Calculated properties

Q: What does HSE06 hybrid DFT give for a neutral interstitial B atom (B_i) in ZnAu9Mg2 [P4/mmm] (24-atom cell, from the pure elements) (remark: doubtful: it includes the strain energy of another functional's geometry)?
A: The energy of formation is 2.10 eV.

Q: What does r2SCAN meta-GGA give for Tl2GeSe3 [P-1]?
A: The cell parameter a is 7.004 Å, the b-axis length is 7.076 Å and the unit cell dimension c is 8.824 Å.
Experimentally, Tl2GeSe3 (P-1) has a = 6.925, b = 6.934, c = 8.771 Å (X-ray diffraction, on the paper's own axes).